Computed values

| Compound | Symmetry | System | Functional | Calculated lowest direct bandgap [eV] | experiment |
|---|---|---|---|---|---|
| tetragonal AuBr3Cs | I4/mmm, no. 139 | on the lattice of CsAuI3 | PBE | 1.149 | unstrained AuBr3Cs (distorted perovskite, I4/mmm): optical gap 1.6 eV (optical reflectivity) |
| TiSiC2 | R3m | +2% uniaxial strain along [1-100], other dimensions held | PBEsol | 1.368 | - |
| ZrO2 | P42/nmc | at 2.5 GPa | HSEsol | 5.792 | ZrO2 (tetragonal, P42/nmc): smallest direct gap 5.87 eV (film, nanostructure, 5 nm layers in Al2O3 nanolaminate, Al2O3 absorption subtracted, optical transmission and reflection) |
| CsO3Br | R3m | - | HSE06 | 5.511 | - |
| antiperovskite BiNSr3 | - | - | HSE06@PBE | 1.118 | band gap 0.89 eV (powder, diffuse reflectance) |
| PbFCl-type BaClF | - | at 3 GPa | HSE06@PBE | 6.721 | - |
| PbGeSeTe | R3m | on the lattice of PbSnSeTe | LDA | 0.595 | - |
| zinc blende CdS | - | +1.5% biaxial strain in the (001) plane | HSE06@PBE | 1.935 | unstrained CdS (cubic, F-43m): band gap 2.41 eV |
| InP | - | +1.5% biaxial strain in the (001) plane, other dimensions held | PBEsol | 0.360 | unstrained InP (cubic (-43m), F-43m): band gap 1.35 eV |
| tetragonal LaO4V | - | - | PBEsol | 3.035 | - |
| tetragonal CLi2N2 | I4/mmm, no. 139 | +3% biaxial strain in the (001) plane | LDA | 3.334 | - |
| MgZnO2 | P3m1 | - | HSE06@PBE | 3.584 | MgZnO2 (alloy, P63mc): band gap 4.5 eV (film) |